crystal  symmetry  system  method  remark  result  experimental value
rhombohedral KYS₂  R-3m  uniaxial strain ∥ [1-100]: -1.5%  GGA-PBE  -  lattice constant c 22.17 Å; density 3.071 g/cm³; mean distance to the nearest neighbour 2.864 Å; shortest distance from K to its first shell of neighbours 3.197 Å; longest distance from K to its first shell of neighbours 3.206 Å; mean transverse strain 0.368 %  unstrained KYS2 (α-NaFeO2 type, R-3m): a = 4.022, c = 21.85 Å
In6WO12  R-3  +2% uniaxial strain along [11-20]  r²SCAN  -  lattice constant c 8.929 Å; density 7.457 g/cm³; mean distance to the nearest neighbour 2.030 Å; shortest distance from In to its first shell of neighbours 2.076 Å; longest distance from In to its first shell of neighbours 2.334 Å; mean transverse strain -0.663 %  unstrained In6WO12 (rhombohedral, R-3): a = 9.48, c = 8.941 Å (powder, X-ray diffraction)
A-type Y2O3  P-3m1  -1% biaxial strain in the (10-10) plane  GGA-PBEsol  -  lattice constant c 5.725 Å; density 5.702 g/cm³; mean distance to the nearest neighbour 2.251 Å; shortest distance from O to its first shell of neighbours 2.186 Å; longest distance from O to its first shell of neighbours 2.596 Å; strain normal to the (10-10) plane 1.298 %  unstrained Y2O3 (cubic, Ia-3): density 5.03 g/cm³ (X-ray density)
V2AlC MAX phase  P63/mmc  +2.4% uniaxial strain along [11-20]  r²SCAN  -  lattice constant c 13.04 Å; density 4.879 g/cm³; mean distance to the nearest neighbour 2.185 Å; shortest distance from Al to its first shell of neighbours 2.724 Å; longest distance from Al to its first shell of neighbours 2.955 Å; mean transverse strain -0.519 %  unstrained V2AlC (MAX phase, P63/mmc): c = 13.15 Å; unstrained V2AlC (P63/mmc): density 4.87 g/cm³ (theoretical density from lattice parameters)
tetragonal NbNi₉Al₂  P4/mmm  uniaxial strain ∥ [100]: -1.5%  GGA-PBEsol  -  lattice constant c 10.62 Å; density 8.368 g/cm³; mean distance to the nearest neighbour 2.482 Å; shortest distance from Nb to its first shell of neighbours 2.511 Å; longest distance from Nb to its first shell of neighbours 2.551 Å; mean transverse strain 0.566 %  -
rhombohedral IrCo  R-3m  uniaxial strain ∥ [11-20]: -0.8%  GGA-PBE  not the ground state  lattice constant c 12.64 Å; density 16.21 g/cm³; mean distance to the nearest neighbour 2.605 Å; shortest distance from Co to its first shell of neighbours 2.605 Å; longest distance from Co to its first shell of neighbours 2.663 Å; mean transverse strain 0.196 %  -
ilmenite zinc tin trioxide  -  (10-10) in-plane biaxial strain of +1%  GGA-PBEsol  -  lattice constant c 14.18 Å; density 6.657 g/cm³; mean distance to the nearest neighbour 2.035 Å; shortest distance from O to its first shell of neighbours 2.022 Å; longest distance from O to its first shell of neighbours 2.339 Å; strain normal to the (10-10) plane -0.885 %  unstrained ZnSnO3 (R-3): a = 5.284, c = 14.091 Å (powder, X-ray diffraction)
cinnabar mercury(II) telluride  P3₁21  -  GGA-PBE  -  lattice constant c 10.41 Å; density 8.076 g/cm³; mean distance to the nearest neighbour 2.744 Å; shortest distance from Hg to another atom 2.744 Å  HgTe (zincblende, F-43m): density 8.12 g/cm³ (300 K)
tetragonal Ti₂CdN₂  P4mm  -  GGA-PBE  doubtful  lattice constant c 5.393 Å; mean distance from the Cd site to its first shell of neighbours 2.295 Å  -
hcp metallic silver  P6₃/mmc  (10-10) in-plane biaxial strain of +2.4%  GGA-PBEsol  -  lattice constant c 4.792 Å; density 10.52 g/cm³; mean distance to the nearest neighbour 2.830 Å; shortest distance from Ag to its first shell of neighbours 2.830 Å; longest distance from Ag to its first shell of neighbours 2.939 Å; strain normal to the (10-10) plane -2.704 %  unstrained Ag (2H, P63/mmc): c = 4.8 Å; unstrained Ag (Fm-3m): density 10.5 g/cm³ (bulk)
SiSbAsO7  P63  at 20 GPa  GGA-PBE  doubtful  lattice constant c 11.96 Å  -
CdPbSTe  R3m  -  GGA-PBE  doubtful  lattice constant c 21.92 Å  -
rhombohedral Hf₃N₂  R3m  (10-10) in-plane biaxial strain of +1.6%  GGA-PBE  -  lattice constant c 24.20 Å; density 13.11 g/cm³; mean distance to the nearest neighbour 2.238 Å; shortest distance from N to its first shell of neighbours 2.224 Å; longest distance from N to its first shell of neighbours 2.341 Å; strain normal to the (10-10) plane -1.132 %  -
ZnPbO2  P4mm  -2% uniaxial strain along [100]  rev-vdW-DF2  -  lattice constant c 4.075 Å; density 7.731 g/cm³; mean distance to the nearest neighbour 2.112 Å; shortest distance from O to its first shell of neighbours 2.006 Å; longest distance from O to its first shell of neighbours 2.062 Å; mean transverse strain 0.989 %  -
tetragonal PtPd₃CuAl₃  P4mm  (100) in-plane biaxial strain of -1.2%  r²SCAN  -  lattice constant c 12.06 Å; density 9.809 g/cm³; mean distance to the nearest neighbour 2.603 Å; shortest distance from Pt to its first shell of neighbours 2.573 Å; longest distance from Pt to its first shell of neighbours 3.094 Å; strain normal to the (100) plane 2.233 %  -
tetragonal In₂SbBi  P4mm  uniaxial strain ∥ [100]: +1.5%  PBE+D3(BJ)  -  lattice constant c 4.774 Å; density 8.170 g/cm³; mean distance to the nearest neighbour 3.054 Å; shortest distance from Sb to its first shell of neighbours 3.037 Å; longest distance from Sb to its first shell of neighbours 3.049 Å; mean transverse strain -0.550 %  -
beta-quartz silicon(IV) oxide  -  (10-10) in-plane biaxial strain of +1.5%  GGA-PBE  -  lattice constant c 5.672 Å; density 2.337 g/cm³; mean distance to the nearest neighbour 1.628 Å; shortest distance from O to its first shell of neighbours 1.627 Å; longest distance from O to its first shell of neighbours 1.633 Å; strain normal to the (10-10) plane -1.528 %  unstrained SiO2 (high quartz (hexagonal, called α in source), P6222): density 2.533 g/cm³ (high-temperature form); unstrained SiO2 (β-quartz, P6222): a = 5.01, c = 5.446 Å
tetragonal HfZrCo₆B  P4mm  (100) in-plane biaxial strain of -1.2%  GGA-PBE  -  lattice constant c 7.255 Å; density 9.825 g/cm³; mean distance to the nearest neighbour 2.214 Å; shortest distance from B to its first shell of neighbours 1.902 Å; longest distance from B to its first shell of neighbours 1.963 Å; strain normal to the (100) plane 0.950 %  -
rhombohedral BiIn₃O₆  R3  (11-20) in-plane biaxial strain of +1.2%  GGA-PBE  -  lattice constant c 15.17 Å; density 7.537 g/cm³; mean distance to the nearest neighbour 2.190 Å; shortest distance from Bi to its first shell of neighbours 2.327 Å; longest distance from Bi to its first shell of neighbours 2.480 Å; strain normal to the (11-20) plane -1.145 %  -
tetragonal MgCu₂Se₂  P-4m2  uniaxial strain ∥ [100]: +1%  GGA-PBE  -  lattice constant c 5.329 Å; density 5.057 g/cm³; mean distance to the nearest neighbour 2.546 Å; shortest distance from Se to its first shell of neighbours 2.516 Å; longest distance from Se to its first shell of neighbours 2.616 Å; mean transverse strain -0.349 %  -
rhombohedral Ba₂PCl  R-3m  uniaxial strain ∥ [11-20]: -0.8%  GGA-PBEsol  -  lattice constant c 22.41 Å; density 4.186 g/cm³; mean distance to the nearest neighbour 3.182 Å; shortest distance from Ba to its first shell of neighbours 3.130 Å; longest distance from Ba to its first shell of neighbours 3.349 Å; mean transverse strain 0.260 %  unstrained Ba2PCl (R-3m): a = 4.631, c = 22.71 Å (diffraction); unstrained Ba2PCl (anti-α-NaFeO2 type, R-3m): density 4.01 g/cm³
RbC8  P6/mmm  -1.5% biaxial strain in the (0001) plane  GGA-PBE  doubtful  lattice constant c 6.001 Å; shortest distance from Rb to its first shell of neighbours 3.317 Å; longest distance from Rb to its first shell of neighbours 3.317 Å; strain normal to the (0001) plane 2.878 %  -
hexagonal LuCuSn  P6₃mc  (10-10) in-plane biaxial strain of +1.6%  r²SCAN  -  lattice constant c 7.239 Å; density 9.443 g/cm³; mean distance to the nearest neighbour 2.720 Å; shortest distance from Sn to its first shell of neighbours 2.664 Å; longest distance from Sn to its first shell of neighbours 3.256 Å; strain normal to the (10-10) plane -1.016 %  unstrained LuCuSn (P63mc): a = 4.464, c = 7.09 Å (powder and single-crystal XRD)
Zr2GeSiO8  I-4  +2% biaxial strain in the (100) plane  GGA-PBE  -  lattice constant c 10.88 Å; density 5.333 g/cm³; mean distance to the nearest neighbour 1.805 Å; shortest distance from Zr to its first shell of neighbours 2.117 Å; longest distance from Zr to its first shell of neighbours 2.427 Å; strain normal to the (100) plane -1.621 %  -